DFT results

formula & symmetry & system & lab value & functional & remark & result \\
\hline
TaW$_2$MoS$_8$ & Pmm2, No. 25 & same cell size and shape as TaW$_2$MoSe$_8$ & - & r2SCAN & - & average DOS within approximately ±0.4 eV of the Fermi level 0.235 states/eV per atom \\
Sb$_2$PI & P3m1, No. 156 & - & - & PBE+D3(BJ) & - & average DOS within approximately ±0.4 eV of the Fermi level 0.433 states/eV per atom \\
NbWMo$_2$S$_8$ & Pmm2, No. 25 & [100] axis strained uniaxially by -1% & - & PBE & doubtful & average DOS within approximately ±0.4 eV of the Fermi level 0.230 states/eV per atom \\
Ru2CoIrSi8 & R3m & at 6 GPa & - & PBE & - & average DOS within approximately ±0.4 eV of the Fermi level 0.391 states/eV per atom \\
IrAl & R-3m & - & - & LDA & - & average DOS within approximately ±0.4 eV of the Fermi level 0.506 states/eV per atom \\
iron & I4/mmm, No. 139 & - & Fe (γ, Fm-3m): ordered moment 0.7 μB (for Fe, neutron diffraction) & r2SCAN & - & average DOS within approximately ±0.4 eV of the Fermi level 1.142 states/eV per atom; highest spin magnetic moment among all atomic sites 2.301 μB \\
NiAg$_3$In$_8$ & C2, No. 5 & [001] axis strained uniaxially by +1% & - & PBEsol & doubtful & average DOS within approximately ±0.4 eV of the Fermi level 0.380 states/eV per atom \\
ReMo$_3$S$_4$Te$_4$ & P3m1, No. 156 & - & - & rVV10 & - & average DOS within approximately ±0.4 eV of the Fermi level 0.282 states/eV per atom \\
BaSrRu2O6 & Pmma & Pmma order with 33% unlike pairs & - & r2SCAN & - & average DOS within approximately ±0.4 eV of the Fermi level 0.283 states/eV per atom; spin polarization P close to the Fermi level -64.75 %; highest spin magnetic moment among all atomic sites 1.422 μB \\
manganese(II) telluride & Cmcm, No. 63 & [010] axis strained uniaxially by +2.4% & MnTe (P63/mmc): ordered moment 4.62 μB (for Mn, at 2 K, by neutron diffraction, on a single crystal) & r2SCAN & - & average DOS within approximately ±0.4 eV of the Fermi level 0.271 states/eV per atom; highest spin magnetic moment among all atomic sites 4.022 μB \\
ZrNi$_6$Ge$_3$Si$_3$ & P$\bar{6}$m2, No. 187 & - & - & PBE & - & average DOS within approximately ±0.4 eV of the Fermi level 0.581 states/eV per atom \\
tungsten mononitride & P6$_3$mc, No. 186 & relaxed from P63mc & - & r2SCAN & - & average DOS within approximately ±0.4 eV of the Fermi level 0.388 states/eV per atom \\
Pt$_4$Ni$_4$Ge$_3$Ti$_5$ & Pm, No. 6 & - & - & RPBE & - & average DOS within approximately ±0.4 eV of the Fermi level 0.643 states/eV per atom \\
InCuO & P$\bar{4}$2m, No. 111 & - & - & r2SCAN & - & average DOS within approximately ±0.4 eV of the Fermi level 0.377 states/eV per atom \\
Co3NiSi8 & Cmmm & - & - & LDA (VWN) & - & average DOS within approximately ±0.4 eV of the Fermi level 0.285 states/eV per atom \\
Mo$_2$Pd$_3$ & Cmcm, No. 63 & - & - & TPSS & doubtful: the average over energy may be far from the value at the Fermi level itself, and can even change the other way & average DOS within approximately ±0.4 eV of the Fermi level 0.820 states/eV per atom \\
HfMoN2 & P-6 & - & - & TPSS & - & average DOS within approximately ±0.4 eV of the Fermi level 0.200 states/eV per atom \\
Ti$_2$HfO$_5$ & Cm, No. 8 & (001) in-plane biaxial strain of -1.2% & - & r2SCAN & - & average DOS within approximately ±0.4 eV of the Fermi level 0.306 states/eV per atom; strain energy 3.952 meV/atom; average in-plane normal stress (+ tensile, − compressive) -4.684 GPa \\
ferberite (iron(II) tungstate) & P2/c, No. 13 & shear strain of +1.5% between the [100] and [010] directions & FeWO4 (P2/c): ordered moment 4.75 μB (for Fe, at 30 K, by neutron diffraction, on a powder) & PBEsol & - & average DOS within approximately ±0.4 eV of the Fermi level 0.465 states/eV per atom; spin polarization P close to the Fermi level -99.55 %; highest spin magnetic moment among all atomic sites 3.541 μB; strain energy 0.367 meV/atom; shearing stress (τ) 0.770 GPa \\
PtV & P4/mmm, No. 123 & - & - & optB86b-vdW & - & average DOS within approximately ±0.4 eV of the Fermi level 0.853 states/eV per atom \\
RuIr2VO8 & Cmm2 & - & - & PBE & - & average DOS within approximately ±0.4 eV of the Fermi level 0.541 states/eV per atom; spin polarization P close to the Fermi level 16.18 %; highest spin magnetic moment among all atomic sites 0.576 μB \\
ordered Zr$_{0.5}$Ti$_{0.5}$N & Cmmm, No. 65 & - & - & r2SCAN & - & average DOS within approximately ±0.4 eV of the Fermi level 0.383 states/eV per atom \\
W$_2$HfSnSe$_8$ & C2/m, No. 12 & same cell size and shape as W$_2$HfSnS$_8$ & - & PBE & - & average DOS within approximately ±0.4 eV of the Fermi level 0.447 states/eV per atom \\
orthorhombic SRO & - & - & - & PBE & - & average DOS within approximately ±0.4 eV of the Fermi level 0.838 states/eV per atom \\
TaNb$_2$N$_3$ & P2$_1$/m, No. 11 & [001] axis strained uniaxially by -1% & - & PBEsol & - & average DOS within approximately ±0.4 eV of the Fermi level 0.407 states/eV per atom; strain energy 0.860 meV/atom; longitudinal stress in uniaxial tension (+) or compression (−) -2.700 GPa \\
HfZrTi$_4$N$_6$ & C2/m, No. 12 & [001] axis strained uniaxially by +0.8% & - & PBEsol & - & average DOS within approximately ±0.4 eV of the Fermi level 0.370 states/eV per atom; strain energy 0.847 meV/atom; longitudinal stress in uniaxial tension (+) or compression (−) 3.284 GPa \\
LaRu$_3$Si$_2$ & P6/mmm, No. 191 & relaxed from P63/mcm & - & PBEsol & - & average DOS within approximately ±0.4 eV of the Fermi level 0.860 states/eV per atom; relative energy vs. the P6/mmm polymorph 0.98 meV/atom \\
Zr$_6$CoAlSb & P$\bar{6}$2c, No. 190 & - & - & PBE & - & average DOS within approximately ±0.4 eV of the Fermi level 0.973 states/eV per atom \\
WZr$_3$S$_2$Se$_6$ & P3m1, No. 156 & - & - & rVV10 & doubtful & average DOS within approximately ±0.4 eV of the Fermi level 0.243 states/eV per atom \\
ZnMnTe2 & Pmmm & +2.25% biaxial strain in the (010) plane & - & LDA & - & average DOS within approximately ±0.4 eV of the Fermi level 0.409 states/eV per atom; highest spin magnetic moment among all atomic sites 3.748 μB; strain energy 7.529 meV/atom; average in-plane normal stress (+ tensile, − compressive) 2.430 GPa \\
ordered PtS$_{0.25}$SeTe$_{0.75}$ & Cm, No. 8 & +3.6% equibiaxial strain in (001), other strain components zero & - & r2SCAN+D3(BJ) & doubtful & average DOS within approximately ±0.4 eV of the Fermi level 0.245 states/eV per atom \\
LaCeAl2Sn2 & No. 187 & - & - & PBEsol & doubtful & average DOS within approximately ±0.4 eV of the Fermi level 1.253 states/eV per atom; spin polarization P close to the Fermi level 56.87 % \\